{"formula": "cubic ScN", "expt.": "bulk modulus = 221 GPa (powder, synchrotron XRD in a diamond anvil cell to 53.9 GPa)", "xc": "vdW-DF2", "bulk modulus B0 [GPa]": 176}
{"formula": "Li4ZrTiSi2O10", "sg": "P4mm", "xc": "rigid-ion Morse (force field)", "remark": "doubtful: it relaxed to a cell whose proportions differ from the given one's by over 8%", "bulk modulus B0 [GPa]": 170}
{"formula": "ordered Al0.75Ga0.25Sb", "sg": "P-43m", "xc": "DFT-PBEsol", "bulk modulus B0 [GPa]": 54}
{"formula": "CuPt", "sg": "P4/mmm", "xc": "DFT-PBEsol", "bulk modulus B0 [GPa]": 226}
{"formula": "ordered Si0.5Ge2.5N4", "sg": "R-3m", "xc": "PET-OMAD-S (machine-learned potential)", "bulk modulus B0 [GPa]": 240}
{"formula": "ThSc3As4", "sg": "Pm-3m", "xc": "DFT-PBEsol", "bulk modulus B0 [GPa]": 94}
{"formula": "ordered InSb0.75As0.25", "sg": "P-43m", "xc": "DFT-PBEsol", "bulk modulus B0 [GPa]": 45}
{"formula": "α-Ge", "expt.": "bulk modulus = 77 GPa (diamond structure, single crystal)", "xc": "GFN1-xTB (tight binding)", "bulk modulus B0 [GPa]": 70}
{"formula": "rock-salt AlP", "sg": "Fm-3m", "expt.": "AlP (F-43m): bulk modulus = 95 GPa", "xc": "GFN1-xTB (tight binding)", "bulk modulus B0 [GPa]": 88}
{"formula": "Bi2SbAs3", "sg": "Cm", "xc": "SevenNet-l3i5 (machine-learned potential)", "bulk modulus B0 [GPa]": 26}
{"formula": "Cs3TaO8", "sg": "I-42m", "xc": "DFT (LDA)", "bulk modulus B0 [GPa]": 40}
{"formula": "PtPdRu2Ni2Si3", "sg": "Amm2", "xc": "MACE-MPA-0 (machine-learned potential)", "bulk modulus B0 [GPa]": 203}
{"formula": "Sc3HfZr2FeTe2", "sg": "Pm", "xc": "MACE-MPA-0 (machine-learned potential)", "bulk modulus B0 [GPa]": 76}
{"formula": "Ga4Al2SbPAs4", "sg": "C2", "xc": "MACE-MPA-0 (machine-learned potential)", "bulk modulus B0 [GPa]": 67}
{"formula": "CoPd2Ni", "sg": "Pmm2", "xc": "MACE-MPA-0 (machine-learned potential)", "bulk modulus B0 [GPa]": 182}
{"formula": "InAlGa2O6", "sg": "R3", "xc": "MACE-MPA-0 (machine-learned potential)", "bulk modulus B0 [GPa]": 186}
{"formula": "ZrSn3C4", "sg": "P-43m", "xc": "DFT-PBEsol", "bulk modulus B0 [GPa]": 137}
{"formula": "MgInAl10", "sg": "C2/m", "xc": "MACE-MPA-0 (machine-learned potential)", "bulk modulus B0 [GPa]": 72}
{"formula": "TlAg", "sg": "Pm-3m", "xc": "r²SCAN+D3(BJ)", "bulk modulus B0 [GPa]": 56}
{"formula": "HfPtSi2", "sg": "Pmn21", "xc": "DFT-PBEsol", "bulk modulus B0 [GPa]": 180}
{"formula": "Ni2Pt6GeSi3", "sg": "Pm", "xc": "PET-OMat-S (machine-learned potential)", "bulk modulus B0 [GPa]": 173}
{"formula": "MgZnSi2O6", "sg": "R3", "xc": "DFT-PBE", "bulk modulus B0 [GPa]": 184}
{"formula": "ordered SnS1.25Te0.75", "sg": "R3m", "xc": "DFT-PBE", "bulk modulus B0 [GPa]": 30}
{"formula": "Sn4AsP3", "sg": "Pm-3m", "xc": "SevenNet-0 (machine-learned potential)", "bulk modulus B0 [GPa]": 65}